DFT results

## SiGe (Pm), -1% biaxial strain in the (001) plane
PBE results
length of lattice vector a: 6.787 Å
b lattice parameter: 3.923 Å
c-axis lattice parameter: 13.04 Å
density: 3.854 g/cm3
nearest-neighbor distance averaged over all atoms: 2.396 Å
distance from silicon to the closest atom in its first coordination shell: 2.369 Å

## VSe2 (No. 164), +2.25% biaxial strain in the (0001) plane
PBE+D3(BJ) results
length of lattice vector a: 3.367 Å
c-axis lattice parameter: 5.865 Å
density: 6.024 g/cm3
nearest-neighbor distance averaged over all atoms: 2.483 Å
distance from selenium to the closest atom in its first coordination shell: 2.483 Å
longest Se–X distance (X = first-shell neighbor): 2.483 Å
measured: unstrained VSe2 (1T trigonal, P-3m1): a = 3.356, c = 6.104 Å (powder X-ray diffraction)

## Cu2H2OS (Pm), -1.6% uniaxial strain along [010]
PBE results
length of lattice vector a: 4.296 Å
b lattice parameter: 3.700 Å
density: 4.136 g/cm3
nearest-neighbor distance averaged over all atoms: 1.484 Å
distance from copper to the closest atom in its first coordination shell: 1.998 Å
longest Cu–X distance (X = first-shell neighbor): 2.598 Å

## ordered W0.5Mo0.5S0.5Se1.5 (No. 156)
PBE+D3(BJ) results
length of lattice vector a: 3.247 Å
c-axis lattice parameter: 12.58 Å
density: 7.936 g/cm3
nearest-neighbor distance averaged over all atoms: 2.491 Å

## CoVO4 (No. 65), +0.5% biaxial strain in the (010) plane
PBEsol results
length of lattice vector a: 6.191 Å
b lattice parameter: 6.223 Å
c-axis lattice parameter: 2.819 Å
density: 5.316 g/cm3
nearest-neighbor distance averaged over all atoms: 1.864 Å
distance from vanadium to the closest atom in its first coordination shell: 1.881 Å

## chalcopyrite ZnSnSb2, +2.4% biaxial strain in the (001) plane
PBEsol results
length of lattice vector a: 6.427 Å
c-axis lattice parameter: 12.30 Å
density: 5.589 g/cm3
nearest-neighbor distance averaged over all atoms: 2.698 Å
distance from antimony to the closest atom in its first coordination shell: 2.649 Å
longest Sb–X distance (X = first-shell neighbor): 2.845 Å
measured: unstrained ZnSnSb2 (I-42d): a = 6.284, c = 12.556 Å (295 K, powder XRD); unstrained ZnSnSb2 (chalcopyrite, I-42d): density 5.752 g/cm³ (X-ray)

## K2TeBrF6 (Fm-3m), at 3 GPa
r²SCAN results
length of lattice vector a: 9.406 Å
density: 3.191 g/cm3
nearest-neighbor distance averaged over all atoms: 2.336 Å
distance from potassium to the closest atom in its first coordination shell: 3.344 Å
longest K–X distance (X = first-shell neighbor): 3.344 Å
volumetric strain: -11.89 %

## TlGaTe2 (No. 140)
PBEsol results
length of lattice vector a: 8.348 Å
c-axis lattice parameter: 6.766 Å
density: 7.457 g/cm3
nearest-neighbor distance averaged over all atoms: 2.838 Å
distance from tellurium to the closest atom in its first coordination shell: 2.656 Å
longest Te–X distance (X = first-shell neighbor): 2.656 Å
measured: a = 8.429, c = 6.865 Å (diffraction)